First-principles data

When B<sub>5</sub>Er<sub>3</sub>NiP<sub>2</sub> (Cmcm) is calculated with GGA-PBE, the cell volume per atom is 12.8 A^3/atom.
We ran DFT-LDA on ordered Hg<sub>0.5</sub>Zn<sub>0.5</sub>O (Cmmm) (+2.4% uniaxial strain along [100]) and found that its cell volume per atom is 14.7 A^3/atom.
When CuAu-ordered In<sub>0.5</sub>Ga<sub>0.5</sub>Sb (P-4m2) is calculated with PET-OMAD-S (machine-learned potential), the cell volume per atom is 31.5 A^3/atom.
When CuSn (P63/mmc) is measured, the volume is 19.33 Å³/atom (diffraction). We ran r²SCAN on NiAs-type CuSn (P6<sub>3</sub>/mmc) and found that its cell volume per atom is 18.6 A^3/atom.
When GeRb<sub>4</sub>S<sub>4</sub> (P-43m) is calculated with SevenNet-0 (machine-learned potential), the cell volume per atom is 34.8 A^3/atom.
When MnSO4 (Cmcm) is measured, the volume is 12.09 Å³/atom (diffraction). We ran GGA-PBEsol on alpha-manganese sulfate and found that its cell volume per atom is 12.0 A^3/atom.
Experiment gives ZnS (F-43m) a volume of 20.51 Å³/atom (diffraction). We ran Stillinger-Weber (force field) on zinc blende ZnS (F-43m) and found that its cell volume per atom is 19.7 A^3/atom.
We ran GGA-PBEsol on Sc3AlN4 (I4/mmm) (-0.5% biaxial strain in the (001) plane) and found that its cell volume per atom is 10.5 A^3/atom.
When unstrained SiO2 (C2/c) is measured, the volume is 11.38 Å³/atom (diffraction). When coesite (silica) (+1.5% biaxial strain in the (001) plane) is calculated with r²SCAN, the cell volume per atom is 11.7 A^3/atom.
When Ag2SiO3 (P212121) is measured, the volume is 13.35 Å³/atom (diffraction). When Ag2SiO3 (Cmcm) is calculated with r²SCAN+rVV10 (remark: doubtful: it relaxed to a cell whose proportions differ from the given one's by over 8%), the cell volume per atom is 14.0 A^3/atom.
When indium suboxide (In<sub>2</sub>O) (Pn-3m) is calculated with r²SCAN+D3(BJ), the cell volume per atom is 20.8 A^3/atom.
We ran PET-OMat-S (machine-learned potential) on ordered Sc<sub>0.5</sub>Al<sub>0.5</sub>N (R-3m) (+2% uniaxial strain along [11-20]) and found that its cell volume per atom is 10.1 A^3/atom.
Measurements on CuGaSe2 (I-42d) find a volume of 21.76 Å³/atom (293 K, diffraction). When chalcopyrite copper gallium diselenide (I-42d) is calculated with rSCAN, the cell volume per atom is 21.9 A^3/atom.
We ran CHGNet 0.3.0 (machine-learned potential) on CuFeO<sub>12</sub>V<sub>4</sub> (P-1) (+0.5% uniaxial strain along [100]) and found that its cell volume per atom is 13.4 A^3/atom.
Measurements on InS (Pnnm) find a volume of 23.29 Å³/atom (diffraction). We ran GGA-PBEsol on indium monosulfide (InS) (I4/mcm) and found that its cell volume per atom is 24.2 A^3/atom.
When ordered In<sub>0.5</sub>Al<sub>0.5</sub>N (R3m) is calculated with PET-OMat-S (machine-learned potential), the cell volume per atom is 13.3 A^3/atom.